Computed values

Within r²SCAN+U, tetragonal K2NaMnF6 (space group P4/mnc) is found to have a modulus of rigidity of 25.5 GPa and a Young's modulus of 65 GPa.

Within DFT-PBE, LiIrB (space group Fddd) is found to have a modulus of rigidity of 54 GPa and a Young's modulus of 145 GPa.

Within DFT-r2SCAN, W2RuB (space group Cmcm) is found to have a modulus of rigidity of 138.6 GPa and a Young's modulus of 365 GPa.

Ti3SnV2S4 (space group P-6m2) (no spin) was studied in DFT-PBE, where its modulus of rigidity equals 76 GPa and its Young's modulus equals 192 GPa.

monoclinic Ti2ClF7 (space group Cm) was studied in r²SCAN+rVV10, where its modulus of rigidity equals 19.1 GPa and its Young's modulus equals 46.5 GPa.

Nb (space group Im-3m) was studied in DFT-r2SCAN, where its modulus of rigidity equals 24 GPa and its Young's modulus equals 69 GPa. In the lab, Nb (Im-3m) shows a shear modulus of 36.7 GPa (bcc) and a Young's modulus of 103 GPa (bcc, 298 K).

trigonal Bi2Te3 (space group P-3m1) was studied in r²SCAN+rVV10, where its modulus of rigidity equals 14 GPa and its Young's modulus equals 35 GPa. As measured, Bi2Te3 (R-3m) has a shear modulus of 18 GPa (polycrystal, 300 K, resonant ultrasound) and a Young's modulus of 32 GPa.

Within DFT-r2SCAN, rhombohedral Ta3NbCoOs3 (space group R-3m) is found to have a modulus of rigidity of 63 GPa and a Young's modulus of 177 GPa.

Within DFT-r2SCAN, Ta2CoC (space group P63/mmc) is found to have a modulus of rigidity of 94 GPa and a Young's modulus of 248 GPa.

Within DFT-r2SCAN, orthorhombic NbNiB (space group Pnma) is found to have a modulus of rigidity of 170.9 GPa and a Young's modulus of 424 GPa.

CaB2O4 (space group I-4) was studied in DFT-r2SCAN, where its modulus of rigidity equals 73 GPa and its Young's modulus equals 191 GPa.

orthorhombic MgVB4 (space group Immm) (no spin) was studied in DFT-r2SCAN, where its modulus of rigidity equals 209 GPa and its Young's modulus equals 475 GPa.

Within DFT-r2SCAN, rhombohedral V2B2C (space group R-3m) is found to have a modulus of rigidity of 203 GPa and a Young's modulus of 495 GPa.

Within DFT-r2SCAN, monoclinic KLaSiS4 (space group P21) is found to have a modulus of rigidity of 13 GPa and a Young's modulus of 33 GPa.

Within DFT-PBE, orthorhombic ReNi (space group Pmma) is found to have a modulus of rigidity of 103.3 GPa and a Young's modulus of 277 GPa.

Within DFT-r2SCAN, cubic WCoGa8 (space group Pm-3m) is found to have a modulus of rigidity of 61.9 GPa and a Young's modulus of 155 GPa.